| crystal | space group | case | theory | remark | result | experiment |
|---|---|---|---|---|---|---|
| AsSc4Te3 | Cmmm | - | HSE06 hybrid DFT | - | DOS near EF (about ±0.2 eV) 0.376 states/eV per atom | - |
| Hf2P2SeTe | Imm2 | - | DFT (PBEsol) | - | formation enthalpy -1.01 eV/atom | - |
| Mn6NbTa2V3 | Cmmm | +3% equibiaxial strain in (010), other strain components zero | r2SCAN meta-GGA | - | frequency of the lowest Γ-point optical mode (negative values denote imaginary frequencies) 108.9 1/cm | - |
| Al2IrPt | Cmme | - | DFT (PBEsol) | - | resistivity ρ at 300 K 26.3 μΩ-cm | - |
| In4Rb | I4/mmm | - | HSEsol | - | frequency of the lowest Γ-point optical mode (negative values denote imaginary frequencies) 43.44 1/cm | - |
| O3Pb2 | P2_1/c | +2% uniaxial strain parallel to [100] | SevenNet-l3i5 (machine-learned potential) | - | volume 16.5 Å3/atom | unstrained O3Pb2 (P21/c): volume 15.28 Å³/atom (diffraction) |
| CoHf2 | I4/mcm | - | SCAN+rVV10 | - | DOS near EF (about ±0.4 eV) 0.908 states/eV per atom | - |
| Ga4S4SeTe | Imm2 | - | DFT (PBEsol) | - | static dielectric constant κ 8.9 | - |
| GaPtTi | P6_3/mmc | - | HSE06 hybrid DFT | - | volume 15.1 Å3/atom | - |
| CdGeN2 | I-42d | - | r2SCAN-L | - | computed smallest valence-to-conduction band gap at the same k-point 0.921 eV | - |
| Al2In2AsSb3 | C2 | - | CAM-B3LYP+SOC | - | volume 30.1 Å3/atom | - |
| B2FeO6Sc | R-3 | - | HSE06 hybrid DFT | not the ground state | formation enthalpy -2.65 eV/atom | - |
| Br5GaNa4 | I4/m | - | HSE06 hybrid DFT | - | frequency of the lowest Γ-point optical mode (negative values denote imaginary frequencies) 38.01 1/cm | - |
| O6PbRuTe | P312 | ε_biax = -2% in the (0001) plane | DFT (PBEsol) | - | highest spin moment of any atom 1.169 μ_B; strain energy 9.459 meV atom⁻¹; mean in-plane stress σ∥ (positive = tensile) -5.358 GPa | - |
| ordered Ge0.25Si0.75 | P-4m2 | ε_biax = -0.75% in the (001) plane | GFN1-xTB (tight binding) | - | strain energy 1.006 meV atom⁻¹; mean in-plane stress σ∥ (positive = tensile) -0.960 GPa | - |
| BrClH2O2SnSr | Cm | - | GW (G0W0 from PBEsol) | - | computed smallest valence-to-conduction band gap at the same k-point 4.336 eV | - |
| Au2BaGaZn | I-4m2 | - | r2SCAN meta-GGA | - | DOS near EF (about ±0.2 eV) 0.463 states/eV per atom; unscreened plasma energy averaged over polarisation directions 4.695 eV; bare in-plane plasma frequency ωp,ab 5.244 eV; Drude plasma energy ħω_p along the c axis 3.336 eV; product of resistivity and electron mean free path, averaged over directions 16.09 10⁻¹⁶ Ω m²; ρλ figure of merit for basal-plane transport 12.67 10⁻¹⁶ Ω m² | - |
| B4P2AsSb | R3m | - | DFT (PBEsol) | - | formation enthalpy -0.03 eV/atom | - |
| rock-salt ZrC | Fm-3m | +3% biaxial strain in the (110) plane | HSE06 hybrid DFT | - | DOS near EF (about ±0.2 eV) 0.105 states/eV per atom; strain energy 37.11 meV atom⁻¹; mean in-plane stress σ∥ (positive = tensile) 14.60 GPa | - |
| CdIn2SnO6 | R3 | +3% uniaxial strain along [1-100], other dimensions held | HSE06 hybrid DFT | - | computed band-gap energy 2.35 eV | - |
| AgAlTi2 | P4/mmm | - | r2SCAN meta-GGA | - | volume 16.4 Å3/atom | - |
| Ba2In3Sn | Cm | in the Sr2In3Sn lattice | HSE06 hybrid DFT | - | computed band-gap energy 0.00 eV | - |
| Li7O6Ta | R3 | ε_biax = -2.4% in the (0001) plane | DFT (PBEsol) | - | static dielectric constant κ 12.4 | - |
| Ca2GaSn | P4/mmm | - | HSE06 hybrid DFT | - | frequency of the lowest Γ-point optical mode (negative values denote imaginary frequencies) 35.11 1/cm | - |